| compound | space group | system | expt. | theory | result |
|---|---|---|---|---|---|
| Ba2TiO4 | I4/mmm | on the lattice of Ba2HfO4 | - | DFT (PBEsol) | bulk modulus 63 GPa |
| rock-salt magnesium telluride | - | +1% biaxial strain in the (001) plane | unstrained MgTe (P63mc): volume 33.00 Å³/atom (diffraction) | DFT (PBEsol) | volume 26.1 Å³/atom |
| Li4LaNbN4 | P2/m | - | - | PET-OMat-S (machine-learned potential) | formation energy -0.86 eV/atom |
| monoclinic Zr2TiNiSi4 (zirconium titanium nickel silicide) | #6 | -3% biaxial strain in the (100) plane | - | MACE-MPA-0 (machine-learned potential) | energy relative to the unstrained cell 19.93 meV/atom; mean in-plane stress, positive in tension -7.602 GPa |